Ca2AgFeO6 (P21/c) by r2SCAN+U -> density 4.92 g/cm³, energy above competing phases 94 meV/atom
Lu3Tl5 (Cmcm) by r²SCAN -> density 12.58 g/cm³, energy above competing phases 11 meV/atom, cohesive energy 3.17 eV/atom, states at Fermi level 0.47 per eV per atom
Y4Co4Ga (C2/m) by r²SCAN -> volume 19.6 Å³/atom
cubic Laves phase NbCr2 by r²SCAN -> shear modulus 63 GPa, Young's modulus 175 GPa; vs experimental value: shear modulus = 79.6 GPa (experiment quoted from Chu et al. 1995), Young's modulus = 214.1 GPa (experiment quoted from Chu et al. 1995)
Cs2NaBiO4 (P21/m) by GGA-PBE -> calculated band gap 1.64 eV
FeGe2 (I4/mcm) by r²SCAN -> density 7.77 g/cm³, energy above competing phases 130 meV/atom, cohesive energy 4.05 eV/atom, states at Fermi level 0.15 per eV per atom; vs experimental value: density = 7.7 g/cm³ (tetragonal)
Ca2CoGe2 (C2/m) by r²SCAN -> formation energy -0.53 eV/atom
VCr2Si6 (C222) by r²SCAN -> bulk modulus 203 GPa
KMo2O4 (P-1) by r2SCAN+rVV10 -> density 5.26 g/cm³, energy above competing phases 10 meV/atom, cohesive energy 5.59 eV/atom
TiReB (Cmcm) by GGA-PBE -> net magnetic moment 0.00 μB/atom
KCrP2S7 (C2) by GGA-PBE -> calculated band gap 1.64 eV
Na5ScO4 (Pmmn) by r²SCAN -> net magnetic moment 0.00 μB/atom
Tl4V2O7 (P-3m1) by HSE -> calculated least direct gap 3.30 eV
Mn2Co2N (P4/mmm) by r²SCAN -> density 7.04 g/cm³, cohesive energy 4.34 eV/atom, states at Fermi level 0.46 per eV per atom
YAuTe2 (C2/m) by rev-vdW-DF2 -> density 7.04 g/cm³, energy above competing phases 166 meV/atom
Na2CaBi2O5 (P1) by r2SCAN+rVV10 -> net magnetic moment 0.00 μB/atom
ThMn2Si2 (I4/mmm) by r²SCAN -> largest atomic moment 3.36 μB, magnetisation 0.00 T, size of the spin polarisation at Fermi level 0.0 %, lead of parallel spins over the best other order -107 meV per magnetic atom; vs experimental value: ordered moment = 1.75 μB (tetragonal, for Mn)
CsFeTiO4 (C2) by r2SCAN+U -> formation energy -2.45 eV/atom
La2MgNi2 (P4/mbm) by r²SCAN -> bulk modulus 57 GPa
Li2MgGe (P63/mmc) by GGA-PBE -> net magnetic moment 0.00 μB/atom
Rb2NaAgSe2 (P-6m2) by HSE -> calculated least direct gap 1.55 eV
K2CuSbSe4 (C222) by r2SCAN+rVV10 -> calculated least direct gap 0.47 eV
LiMn2BO4 (Pc) by r²SCAN -> largest atomic moment 3.89 μB, magnetisation 0.00 T, lead of parallel spins over the best other order -203 meV per magnetic atom
Sn2TaO2F5 (P-1) by r2SCAN+rVV10 -> net magnetic moment 0.00 μB/atom
EuAu4Ge2 (Cmmm) by r²SCAN -> formation energy -0.39 eV/atom
CoAlO3 (R3c) by r²SCAN -> volume 8.5 Å³/atom
TlLu6Sc5O18 (Pc) by HSE -> density 7.96 g/cm³, energy above competing phases 65 meV/atom
Sm2Rh4InPb (P4/mmm) by GGA-PBE -> bulk modulus 121 GPa
Cs2MgI2Br2 (I4/mmm) by r²SCAN -> volume 40.7 Å³/atom
TlAgF2 (P4/mmm) by r²SCAN -> volume 18.1 Å³/atom
KRuO4 (I41/a) by GGA-PBE -> largest atomic moment 0.36 μB, magnetisation 0.11 T, size of the spin polarisation at Fermi level 100 %, lead of parallel spins over the best other order 1 meV per magnetic atom; vs experimental value: ordered moment = 0.57 μB (for Ru, estimated from a single weak magnetic reflection, at 3.5 K, by neutron diffraction, on a powder)
YC6Te (P3m1) by r2SCAN+rVV10 -> density 4.05 g/cm³, energy above competing phases 93 meV/atom, cohesive energy 6.96 eV/atom, states at Fermi level 0.24 per eV per atom